Calculated properties

Q: What does GW (G0W0@r²SCAN) give for ordered Zr0.5Ti0.5O2 (space group P-42_1m, tetragonal) (+1% uniaxial strain along [001])?
A: The calculated electronic band gap is 3.84 eV.
Measurements on unstrained Zr0.5Ti0.5O2 (alloy, Pbcn) find a band gap of 3.65 eV (diffuse reflectance at room temperature).

Q: What does r²SCAN give for Pb4PdPtSr2 (space group Amm2, orthorhombic)?
A: The calculated electronic band gap is 0.00 eV.

Q: What does rVV10 give for Sn2Te3 (space group R-3m, rhombohedral) (+3% biaxial strain in the (0001) plane, other dimensions held)?
A: The calculated electronic band gap is 0.00 eV.

Task: estimate the HSE06 result for HfPo (space group P63/mmc).
Answer: calculated electronic band gap 0.00 eV

Q: What does PBEsol give for C4Si (space group R3m, rhombohedral)?
A: The calculated electronic band gap is 1.08 eV.

Task: estimate the HSE06 result for WPbO4 (space group C2/c, monoclinic) (on the lattice of CeWO4).
Answer: calculated electronic band gap 2.39 eV
When unstrained WPbO4 (I41/a) is measured, the optical gap is 4.2 eV (room-temperature reflectance maximum).

Task: estimate the HSE06 result for Sc5GaInSb7 (space group R3m, rhombohedral) (on the lattice of InGaAl5Sb7).
Answer: calculated electronic band gap 1.02 eV

Task: estimate the HSE06 result for BiMgKI6 (space group P312, trigonal) (+1.5% biaxial strain in the (0001) plane).
Answer: calculated electronic band gap 3.60 eV

Q: What does r²SCAN+rVV10 give for SnCdSSe (space group Pmm2, orthorhombic) (at 8 GPa)?
A: The calculated electronic band gap is 0.00 eV.

Task: estimate the HSE06@PBE result for cubic AlLaO3 (+2% biaxial strain in the (001) plane).
Answer: calculated electronic band gap 4.77 eV
In experiments on unstrained AlLaO3 (R-3c), the band gap is 5.6 eV (single crystal, optical measurement).

Task: estimate the PBEsol+D3(BJ) result for β-Be3N2.
Answer: calculated electronic band gap 4.19 eV
As measured, Be3N2 (Ia-3) has a band gap of 3.8 eV (film, ellipsometry).

Q: What does HSE06 give for TiV4C5 (space group R-3m, rhombohedral) (at 6 GPa)?
A: The calculated electronic band gap is 0.00 eV.

Q: What does evGW@r²SCAN give for ordered Si0.5Ge0.5 (space group P3m1, trigonal)?
A: The calculated electronic band gap is 1.09 eV.
As measured, Si0.5Ge0.5 (alloy, amorphous) has an optical gap of 1.45 eV (film, hydrogenated a-Si,Ge:H, about 50 at.% Ge, glow discharge, Tauc plot).

Task: estimate the SCAN result for MnCrW2 (space group Fm-3m, cubic) (on the lattice of Nb2CrMn).
Answer: calculated electronic band gap 0.00 eV

Task: estimate the PBEsol result for Zn5Er (space group P6/mmm, hexagonal).
Answer: calculated electronic band gap 0.00 eV

Q: What does WC give for MoSi2-type CuZr2?
A: The calculated electronic band gap is 0.00 eV.
As measured, CuZr2 (I4/mmm) has a band gap of 0 eV (a metal, no gap).